DFT results

SnGe2Se3 (space group #8), -0.8% biaxial strain in the (001) plane | DFT (PBE) | maximum first-shell bond length around selenium: 3.244 Å | lattice strain perpendicular to the (001) planes: 0.997 %
Fe (space group #139) | DFT (PBE) | unit-cell edge length a: 2.419 Å | c-axis lattice parameter: 3.680 Å | theoretical density: 8.615 g/cc | mean nearest-neighbour distance: 2.419 Å [expt.: Fe (bcc, Im-3m): density 7.8 g/cm³]
ZnIn2S4 (space group #39) | DFT (r2SCAN) | cell volume per atom: 24 Å3/atom [expt.: ZnIn2S4 (R3m): volume 22.65 Å³/atom (diffraction)]
Nd2MnAs2 (space group #63) | DFT (PBE) | cell volume per atom: 24 Å3/atom
IrSn2 (space group #225) | DFT (PBE) (remark: without LO-TO splitting) | highest-frequency Γ mode without LO–TO splitting: 148 cm⁻¹
RbLiTa2O6 (space group #38) | SevenNet-0 (machine-learned potential) (remark: without LO-TO splitting) | highest-frequency Γ mode without LO–TO splitting: 833 cm⁻¹
W2PtGa5 (space group #123) | PET-OMat-S (machine-learned potential) (remark: without LO-TO splitting) | highest-frequency Γ mode without LO–TO splitting: 197 cm⁻¹
cubic SrRuO3 (space group Pm-3m), at 7.5 GPa | DFT (PBEsol) | electronic density of states near the Fermi level (within about 0.2 eV): 0.602 states/eV per atom | spin polarization near the Fermi level: 8.87 % | max. atomic spin moment m_s: 0.872 μB [expt.: SrRuO3 (Pnma): ordered moment 1.4 μB (for Ru, at a low temperature, by neutron diffraction, on a powder)]
In4As3P (space group #215) | DFT (PBE) | isotropic shear modulus μ (Hill approximation): 26.47 GPa | Young's modulus (Voigt–Reuss–Hill average): 67.71 GPa | single-crystal elastic constant C11: 74.35 GPa | single-crystal elastic constant C12: 39.46 GPa | single-crystal elastic constant C44: 35.01 GPa
HfSnTi2O8 (space group P2) | DFT (LDA) | computed E_g: 2.9 eV
LaVO3 (space group #167), +1.5% shear strain between [11-20] and [1-100] | MACE-MPA-0 (machine-learned potential) (remark: doubtful: the cells may differ in a second way, such as a distortion that only some of them made, so their differences needn't come from the stated change) | E_strained − E_unstrained: -2.208 meV/atom | stress in shear: 0.483 GPa
WC-type TaC | PET-OMAD-S (machine-learned potential) | cell volume per atom: 11 Å3/atom [expt.: TaC (Fm-3m): volume 11.04 Å³/atom (diffraction)]
NaNiZrF7 (space group #63) | PBE+U | max. atomic spin moment m_s: 1.860 μB
Zn3GeO4 (space group R3m), -0.5% biaxial strain in the (0001) plane | rev-vdW-DF2 | cell volume per atom: 12 Å3/atom
Sn2HfS6 (space group #164) | DFT (LDA) | cell volume per atom: 21 Å3/atom
soda niter (NaNO3), +1.5% biaxial strain in the (0001) plane | DFT (PBEsol) | lowest q = 0 optical phonon frequency ν_opt (minus sign if imaginary): 70.54 cm⁻¹ | ε_∞ (isotropic average): 2.274 | static refractive index n(0) averaged over directions: 1.508 | birefringence (n_e − n_o): -0.231 [expt.: unstrained NaNO3 (R-3c): size of the birefringence 0.25 (single crystal, green light, optically negative); unstrained NaNO3 (nitratine, R-3c): refractive index 1.5 (at 589 nm, mean refractive index)]